{"compound": "MgK2I4", "space_group": "Cmmm", "method": "rMGGAC", "computed band-gap energy [eV]": 4.6}
{"compound": "In2Ga3Al3P8", "space_group": "P3m1", "method": "PBEsol+D3", "computed band-gap energy [eV]": 1.0}
{"compound": "C8H26Al2N4", "space_group": "P-1", "system": "at 1.5 gigapascals", "method": "MACE-MPA-0+D3(BJ) (machine-learned potential)", "volume per atom [Å3/atom]": 8}
{"compound": "SrLa2Al2Ge4", "space_group": "P-1", "system": "P-1 order", "method": "PET-MAD-S 1.6 (machine-learned potential)", "formation energy [eV atom⁻¹]": -0.7}
{"compound": "TiZnPt10P2", "space_group": "I4/mmm", "method": "DFT-r2SCAN", "electronic DOS in a window of about ±0.4 eV centered on the Fermi energy [states/eV per atom]": 0.285}
{"compound": "ZnAl4As4S", "space_group": "R3m", "method": "DFT-PBEsol", "remark": "doubtful", "effective mass of electrons [m₀]": 0.16}
{"compound": "Ga2MnS4", "space_group": "P-3m1", "method": "rVV10", "remark": "not the ground state", "formation energy [eV atom⁻¹]": -0.7}
{"compound": "TiN", "method": "DFT-PBEsol", "volume per atom [Å3/atom]": 9, "measured": "volume 9.49 Å³/atom (diffraction)"}
{"compound": "C3H5N3O8", "space_group": "Cmc21", "system": "under biaxial strain of -1.5% in the (001) plane", "method": "r2SCAN+D3(BJ)", "lattice parameter a [Å]": 13.77, "unit cell dimension b [Å]": 9.310, "c-axis lattice parameter [Å]": 5.800, "density [g/cm³]": 1.886, "average nearest-neighbour interatomic distance [Å]": 1.178, "shortest C nearest-neighbour distance [Å]": 1.086, "measured": "C3H5N3O8 (Cmc21): a = 14.046, b = 9.607, c = 5.903 Å (293 K, diffraction, on the paper's own axes)"}
{"compound": "AlRh2Ti", "space_group": "Fm-3m", "system": "using the TiCo2Al cell parameters", "method": "rVV10", "electronic DOS in a window of about ±0.2 eV centered on the Fermi energy [states/eV per atom]": 0.733, "mean Fermi speed [10⁵ m/s]": 2.953}
{"compound": "ordered RbSbTe0.5Se1.5", "space_group": "P1", "method": "SCAN", "remark": "doubtful: it includes the strain energy of another functional's geometry", "formation energy [eV atom⁻¹]": -0.7}
{"compound": "Zr2TiCrS8", "space_group": "P-3m1", "method": "DFT-HSE06", "computed band-gap energy [eV]": 0.0}
{"compound": "AuPtMo", "space_group": "Cmmm", "method": "DFT-r2SCAN", "incompressibility [GPa]": 224}
{"compound": "TiSn3S7Te", "space_group": "P3m1", "system": "-1.2% uniaxial strain along [11-20]", "method": "r2SCAN+rVV10", "average Poisson strain [%]": 0.323}
{"compound": "MnGe4Se5", "space_group": "I4", "method": "DFT-HSE06", "remark": "not the ground state", "computed band-gap energy [eV]": 0.6}
{"compound": "Bi2Ba", "space_group": "P21/m", "method": "BLYP", "volume per atom [Å3/atom]": 42}
{"compound": "orthorhombic SiS2", "space_group": "Ibam", "system": "-3% biaxial strain in the (010) plane", "method": "rev-vdW-DF2", "median photon energy of the optical transitions [eV]": 7.016, "E(ε) − E(0) [meV per atom]": 8.989, "direction-averaged in-plane stress σ_ip (positive for tension) [GPa]": -1.952}
{"compound": "LuNi6Se8", "space_group": "Fm-3m", "method": "PET-OMat-S (machine-learned potential)", "min. optical phonon freq. at Γ (imag. as negative) [cm^-1]": 59.95}
{"compound": "Pd7Zr", "space_group": "Fm-3m", "system": "at 3 gigapascals", "method": "DFT-PBEsol", "electronic DOS in a window of about ±0.2 eV centered on the Fermi energy [states/eV per atom]": 0.825, "polycrystalline shear modulus in the Voigt-Reuss-Hill approximation [GPa]": 72.80, "Young's modulus (Voigt–Reuss–Hill average) [GPa]": 196.1, "second-order elastic constant C11 [GPa]": 266.0, "second-order elastic constant C12 [GPa]": 187.3, "second-order elastic constant C44 [GPa]": 109.8}
{"compound": "FeHfBC", "space_group": "P4/nmm", "system": "under biaxial strain of +1.5% in the (001) plane", "method": "DFT-PBEsol", "remark": "not the ground state", "E(ε) − E(0) [meV per atom]": 7.649, "direction-averaged in-plane stress σ_ip (positive for tension) [GPa]": 7.626}
{"compound": "Sn2CuAuPd4", "space_group": "Pmmm", "system": "under biaxial strain of -3% in the (001) plane", "method": "DFT (LDA)", "electronic DOS in a window of about ±0.2 eV centered on the Fermi energy [states/eV per atom]": 0.531, "E(ε) − E(0) [meV per atom]": 17.47, "direction-averaged in-plane stress σ_ip (positive for tension) [GPa]": -6.753}
{"compound": "RhAgCs2F6", "space_group": "Fm-3m", "method": "DFT-HSE06", "volume per atom [Å3/atom]": 18}
{"compound": "Fe5Pt4Ni", "space_group": "P4/mmm", "method": "BEEF-vdW", "electronic DOS in a window of about ±0.2 eV centered on the Fermi energy [states/eV per atom]": 0.669, "degree of spin polarisation around E_F [%]": -46.51, "largest local magnetic moment (spin contribution) [μB]": 2.862}
{"compound": "VNbN", "space_group": "P4/nmm", "method": "DFT-r2SCAN", "incompressibility [GPa]": 278}